CaBeZnTe3 (P3m1)
functional: PBEsol
computed direct gap E_g,dir: 1.517 eV

CsTlCu2Br3Cl (P1), +1.2% biaxial strain in the (001) plane
functional: r²SCAN
computed direct gap E_g,dir: 2.921 eV

SrTe (P63/mmc), under 4.5 GPa pressure
functional: PBEsol
computed direct gap E_g,dir: 1.607 eV
lab value: SrTe (Fm-3m) at ambient pressure: smallest direct gap 3.6 eV (optical spectroscopy)

Rb2NaInF6 (I4/m)
functional: LDA
computed direct gap E_g,dir: 5.296 eV

scheelite-type LuVO4 (I41/a), at 5 GPa
functional: r²SCAN
computed direct gap E_g,dir: 2.952 eV
lab value: LuVO4 (I41/amd) at ambient pressure: band gap 3.79 eV (normal-incidence reflectance maximum)

pyrite-type ZnO2
functional: DD-r2SCANH
computed direct gap E_g,dir: 5.896 eV

In4AlP4Sb (R3m)
functional: HSE06
computed direct gap E_g,dir: 0.931 eV

TlGa3Al2As6 (P3m1)
functional: HSE06
computed direct gap E_g,dir: 0.611 eV
harmonic average of the effective mass of holes over crystal directions: 0.181 m0

Al2AsSb (P3m1), under 2 GPa pressure
functional: HSE06
computed direct gap E_g,dir: 1.066 eV

YGaAs2 (P-4m2)
functional: AM05
remark: doubtful: the gap is so narrow that the bands may be crossed or inverted
computed direct gap E_g,dir: 0.435 eV

Ba3Sc4O9 (R-3m), at the lattice parameters of Ba3Lu4O9
functional: HSE06
computed direct gap E_g,dir: 4.775 eV

Sr2BiNbO6 (C2/m)
functional: DD-RSH-CAM
computed direct gap E_g,dir: 3.792 eV